{"compound": "AlBAs2", "space_group": "R3m", "system": "-0.75% equibiaxial strain in (0001)", "method": "PBEsol on HSE06 bands + spin-orbit coupling", "direction-averaged μ_e at 300 K [cm2/V·s]": 391.6, "average electron mobility μ_e parallel to the strain plane at 300 K [cm2/V·s]": 342.4, "μ_e at 300 K (⊥ strained plane) [cm2/V·s]": 490.0, "hole mobility μ_h at 300 K (averaged over directions) [cm2/V·s]": 655.5, "μ_h (strain-plane average, 300 K) [cm2/V·s]": 888.6, "hole mobility μ_⊥ at 300 K (perpendicular to the strain plane) [cm2/V·s]": 189.4}
{"compound": "rock-salt TaC", "space_group": "Fm-3m", "system": "-0.5% equibiaxial strain in (001)", "method": "SevenNet-l3i5 (machine-learned potential)", "V/N [Å^3/atom]": 11.2, "experiment": "unstrained TaC (Fm-3m): volume 11.04 Å³/atom (diffraction)"}
{"compound": "BaMg2Sb2", "space_group": "P-3m1", "system": "-1.6% biaxial strain in the (0001) plane", "method": "PET-OMAD-S+D3(BJ) (machine-learned potential)", "V/N [Å^3/atom]": 29.5, "experiment": "unstrained BaMg2Sb2 (P-3m1): volume 31.92 Å³/atom (diffraction)"}
{"compound": "δ-Ni2Al3", "system": "under 4 GPa pressure", "method": "DFT-PBE", "average DOS within approximately ±0.2 eV of the Fermi level [states/eV per atom]": 0.266}
{"compound": "gamma-Mg2GeO4", "system": "+1.5% equibiaxial strain in (001)", "method": "DFT-PBEsol", "strain-induced change in total energy [meV/atom]": 3.789, "mean in-plane stress (negative in compression) [GPa]": 4.208}
{"compound": "InNaSe2", "space_group": "R-3m", "method": "HSE06@PBE", "calculated lowest direct band-gap energy E_dir [eV]": 2.071}
{"compound": "ZnMg3O4", "space_group": "Pm-3m", "system": "-3% equibiaxial strain in (001)", "method": "DFT (r2SCAN)", "remark": "doubtful", "orientationally averaged effective hole mass (harmonic average) [m0]": 0.846}
{"compound": "cuprite Cu2O", "system": "+1% [001] uniaxial strain", "method": "DFT-PBEsol", "lowest zone-center optical phonon frequency (negative if imaginary) [cm⁻¹]": 64.45}
{"compound": "ilmenite NbNaO3", "method": "PET-OMAD-S (machine-learned potential)", "second-order elastic constant C44 [GPa]": 27.13, "highest Γ-point phonon frequency of the simulation cell [cm⁻¹]": 759.6, "Hill-averaged Poisson ratio": 0.292, "polycrystalline longitudinal sound velocity [km/s]": 5.556, "polycrystalline transverse sound velocity [km/s]": 3.012, "elastic-constant Debye temperature T_D [K]": 426.7}
{"compound": "B1 CaS", "system": "-1.2% [001] uniaxial strain", "method": "GLLB-SC", "remark": "doubtful", "average electron effective mass [m0]": 0.43}
{"compound": "1T-SnS2", "method": "DFT (LDA)", "calculated lowest direct band-gap energy E_dir [eV]": 1.446, "experiment": "smallest direct gap 2.88 eV (CdI2 type, single crystal, forbidden direct transitions, optical absorption)"}
{"compound": "HgZnTe2", "space_group": "P3m1", "method": "DFT-PBEsol", "bulk modulus [GPa]": 44}